First-principles data

monoclinic Ag3S2SbSe2 (C2); DD-r2SCANH with spin-orbit coupling; calculated band-gap energy: 1.07 eV
hexagonal CHo2Te (P6_3/mmc); r2SCAN+rVV10 (remark: 4f levels left out); calculated band-gap energy: 0.00 eV
tetragonal Bi2BrLuO4 (P4/mmm); DFT-r2SCAN; calculated band-gap energy: 1.90 eV
tetragonal silver indium telluride (AgInTe2) (I-42d); G0W0 with spin-orbit coupling; calculated band-gap energy: 0.82 eV; vs experiment: band gap 1.03 eV